compound & symmetry & case & expt. & theory & result \\
\hline
chalcopyrite AgAlS2 & I-42d & - & density 3.94 g/cm³ (chalcopyrite), a = 5.707, c = 10.28 Å (chalcopyrite, 298 K) & DFT-PBEsol & ρ_calc 3.995 g/cm³; mean NN distance 2.324 Å; unit cell dimension a 5.627 Å; cell length c 10.45 Å; ⟨dNN⟩ (S site, 4-fold coordination) 2.386 Å \\
silicon diselenide & P41212, No. 92 & - & SiSe2 (phase not stated): density 3.665 g/cm³ & DFT-PBEsol & ρ_calc 4.088 g/cm³; mean NN distance 2.276 Å; unit cell dimension a 6.005 Å; cell length c 8.381 Å; ⟨dNN⟩ (Se site, 2-fold coordination) 2.299 Å \\
delafossite LaCuO2 & - & - & a = 3.833, c = 17.092 Å (delafossite) & DFT-PBEsol & ρ_calc 5.497 g/cm³; mean NN distance 1.950 Å; unit cell dimension a 3.824 Å; cell length c 16.78 Å; ⟨dNN⟩ (La site, 6-fold coordination) 2.426 Å \\
zircon (ZrSiO4) & - & - & density 4.6 g/cm³ (zircon, natural zircon sand grains), a = 6.604, c = 5.979 Å (zircon, synthetic) & DFT-PBEsol & ρ_calc 4.644 g/cm³; mean NN distance 1.715 Å; cell length c 5.986 Å \\
Ti2TaRu3 & P4/mmm, No. 123 & - & - & DFT-PBEsol & ρ_calc 11.02 g/cm³; mean NN distance 2.655 Å; unit cell dimension a 3.072 Å; cell length c 9.263 Å; ⟨dNN⟩ (Ta site, 14-fold coordination) 2.868 Å \\
beta-beryllium oxide & - & - & density 2.69 g/cm³ (rutile, high-temperature form, above about 2050 C), a = 4.75, c = 2.47 Å (diffraction) & DFT-PBEsol & ρ_calc 2.924 g/cm³; mean NN distance 1.614 Å; unit cell dimension a 4.601 Å; cell length c 2.684 Å; shortest distance between beryllium and a neighbouring atom 1.614 Å \\
CuAu-ordered GaAlN2 & - & - & - & DFT-PBEsol & ρ_calc 4.739 g/cm³; mean NN distance 1.909 Å; unit cell dimension a 3.142 Å; cell length c 4.425 Å; ⟨dNN⟩ (N site, 4-fold coordination) 1.922 Å \\
rock-salt zinc oxide & Fm-3m, No. 225 & - & density 6.91 g/cm³ (rock salt), a = 4.28 Å (powder, energy-dispersive synchrotron X-ray diffraction) & DFT-PBEsol & ρ_calc 6.923 g/cm³; mean NN distance 2.137 Å; unit cell dimension a 4.274 Å; ⟨dNN⟩ (Zn site, 6-fold coordination) 2.137 Å \\
TaIrNiAl & P4mm & - & - & DFT-PBEsol & ρ_calc 13.91 g/cm³; mean NN distance 2.556 Å; unit cell dimension a 2.854 Å; cell length c 6.725 Å; ⟨dNN⟩ (Ir site, 14-fold coordination) 2.822 Å \\
HfZr3Ni4Sn4 & P-43m, No. 215 & - & - & DFT-PBEsol & ρ_calc 8.664 g/cm³; mean NN distance 2.621 Å; unit cell dimension a 6.061 Å; Hf–neighbour distance averaged over the 4 closest atoms 2.614 Å; Zr–neighbour distance averaged over the 4 closest atoms 2.628 Å \\
half-Heusler hafnium nickel tin & - & +1.2% equibiaxial strain in (001) & unstrained HfNiSn (AgAsMg type, F-43m): density 10.5 g/cm³ (powder, X-ray density) & DFT-PBEsol & ρ_calc 10.58 g/cm³; mean NN distance 2.628 Å; minimum first-shell coordination distance d_min of Ni 2.628 Å; longest Ni bond length in the first coordination shell 2.628 Å; out-of-plane strain normal to (001) -0.691 % \\
Nb2MoN3 & P-6m2, No. 187 & - & - & DFT-PBEsol & ρ_calc 8.615 g/cm³; mean NN distance 2.192 Å; unit cell dimension a 2.912 Å; cell length c 8.500 Å; ⟨dNN⟩ (Nb site, 6-fold coordination) 2.210 Å \\
AuAg2Sb & P3m1 & - & - & DFT-r2SCAN & ρ_calc 11.12 g/cm³; mean NN distance 2.914 Å; unit cell dimension a 3.110 Å; cell length c 9.528 Å; ⟨dNN⟩ (Sb site, 12-fold coordination) 3.113 Å \\
fluorite-type PtIn2 & - & - & density 10.94 g/cm³ (damiaoite, given as specific gravity), a = 6.35 Å (C1 (fluorite or antifluorite type)) & DFT-PBEsol & ρ_calc 10.89 g/cm³; mean NN distance 2.760 Å; unit cell dimension a 6.374 Å; ⟨dNN⟩ (In site, 4-fold coordination) 2.760 Å \\
potassium fluoride & Fm-3m, No. 225 & -1.5% equibiaxial strain in (001) & unstrained KF (NaCl structure, Fm-3m): density 2.5 g/cm³ & DFT-PBEsol & ρ_calc 2.640 g/cm³; mean NN distance 2.615 Å; minimum first-shell coordination distance d_min of F 2.615 Å; longest F bond length in the first coordination shell 2.672 Å; out-of-plane strain normal to (001) 0.635 % \\
Na2HgO2 & I4/mmm & - & a = 3.42 Å & DFT-PBEsol & ρ_calc 5.995 g/cm³; mean NN distance 2.127 Å; unit cell dimension a 3.400 Å; cell length c 13.35 Å; ⟨dNN⟩ (Na site, 5-fold coordination) 2.412 Å \\
chalcopyrite AgInSe2 & I-42d & - & density 5.81 g/cm³ (chalcopyrite, X-ray), a = 6.102, c = 11.69 Å (chalcopyrite, 298 K) & DFT-PBEsol & ρ_calc 5.785 g/cm³; mean NN distance 2.608 Å; unit cell dimension a 6.065 Å; cell length c 11.88 Å; ⟨dNN⟩ (Se site, 4-fold coordination) 2.608 Å \\
gallium arsenide & - & +1.2% equibiaxial strain in (001) & unstrained GaAs (F-43m): density 5.32 g/cm³ (semi-insulating) & DFT-PBEsol & ρ_calc 5.229 g/cm³; mean NN distance 2.462 Å; minimum first-shell coordination distance d_min of Ga 2.462 Å; longest Ga bond length in the first coordination shell 2.462 Å; out-of-plane strain normal to (001) -1.087 % \\
InGaP2 & P4/mmm, No. 123 & - & - & DFT-PBEsol & ρ_calc 5.502 g/cm³; mean NN distance 2.647 Å; unit cell dimension a 3.749 Å; cell length c 5.294 Å; ⟨dNN⟩ (P site, 6-fold coordination) 2.649 Å \\
beta-HgS & F-43m & - & density 7.7 g/cm³ (zincblende, 300 K), a = 5.853 Å (metacinnabar) & DFT-PBEsol & ρ_calc 7.566 g/cm³; mean NN distance 2.550 Å; unit cell dimension a 5.889 Å; ⟨dNN⟩ (S site, 4-fold coordination) 2.550 Å \\
L12 ZrIr3 & - & +1.5% equibiaxial strain in (001) & - & DFT-PBEsol & ρ_calc 17.96 g/cm³; mean NN distance 2.782 Å; minimum first-shell coordination distance d_min of Zr 2.782 Å; longest Zr bond length in the first coordination shell 2.823 Å; out-of-plane strain normal to (001) -1.503 % \\
zirconium dialuminide & P6/mmm, No. 191 & - & ZrAl2 (C14, MgZn2 type Laves phase, P63/mmc): density 4.56 g/cm³ (calculated from X-ray cell) & DFT-r2SCAN & ρ_calc 4.481 g/cm³; mean NN distance 2.696 Å; unit cell dimension a 4.402 Å; cell length c 3.206 Å; ⟨dNN⟩ (Al site, 3-fold coordination) 2.541 Å \\
Hf2VCN2 & P3m1, No. 156 & - & - & DFT-r2SCAN & ρ_calc 11.35 g/cm³; mean NN distance 2.172 Å; unit cell dimension a 3.172 Å; cell length c 7.526 Å; ⟨dNN⟩ (Hf site, 6-fold coordination) 2.243 Å \\
pyrite-type platinum diphosphide & Pa-3, No. 205 & - & density 9.245 g/cm³ (x-ray), a = 5.69 Å (C2 (pyrite type), diffraction) & DFT-PBEsol & ρ_calc 9.247 g/cm³; mean NN distance 2.254 Å; unit cell dimension a 5.694 Å; ⟨dNN⟩ (Pt site, 6-fold coordination) 2.389 Å \\
BaSr3Cl8 & Pm-3m, No. 221 & - & - & DFT-PBEsol & ρ_calc 3.316 g/cm³; mean NN distance 3.017 Å; unit cell dimension a 6.996 Å; Sr–neighbour distance averaged over the 8 closest atoms 3.010 Å; Ba–neighbour distance averaged over the 8 closest atoms 3.088 Å \\
AuCu3-type ScIn3 & - & - & a = 4.477 Å (Cu3Au type) & DFT-PBEsol & ρ_calc 7.336 g/cm³; mean NN distance 3.147 Å; unit cell dimension a 4.450 Å; ⟨dNN⟩ (In site, 12-fold coordination) 3.147 Å \\
OsO2 & P42/mnm & - & density 11.4 g/cm³ (tetragonal, 298 K), a = 4.5, c = 3.184 Å (rutile, Guinier X-ray diffraction) & DFT-PBEsol & ρ_calc 11.56 g/cm³; unit cell dimension a 4.471 Å; cell length c 3.193 Å; ⟨dNN⟩ (Os site, 6-fold coordination) 1.986 Å \\
LiNi2Sn & Fm-3m, No. 225 & - & a = 5.963 Å (diffraction) & DFT-r2SCAN & ρ_calc 7.682 g/cm³; mean NN distance 2.574 Å; unit cell dimension a 5.945 Å; ⟨dNN⟩ (Li site, 8-fold coordination) 2.574 Å \\
Li6BiSb & P4/mmm & 1 + 1 superlattice & - & DFT-r2SCAN & ρ_calc 4.308 g/cm³; mean NN distance 2.849 Å; cell length c 6.605 Å; Sb–neighbour distance averaged over the 8 closest atoms 2.842 Å; Bi–neighbour distance averaged over the 8 closest atoms 2.871 Å \\
K4Li4Te3S & I4mm, No. 107 & - & - & DFT-PBEsol & ρ_calc 3.038 g/cm³; mean NN distance 2.884 Å; unit cell dimension a 6.613 Å; cell length c 14.97 Å; Te–neighbour distance averaged over the 4 closest atoms 2.837 Å; S–neighbour distance averaged over the 4 closest atoms 2.502 Å \\
B3N2Sb & I-4m2, No. 119 & - & - & DFT-PBEsol & ρ_calc 5.176 g/cm³; mean NN distance 1.750 Å; unit cell dimension a 2.642 Å; cell length c 16.75 Å; ⟨dNN⟩ (Sb site, 4-fold coordination) 2.642 Å \\
Ru2CuAl & I-4m2 & - & - & DFT-PBEsol & ρ_calc 9.347 g/cm³; mean NN distance 2.622 Å; unit cell dimension a 3.784 Å; cell length c 7.264 Å; ⟨dNN⟩ (Ru site, 12-fold coordination) 2.640 Å \\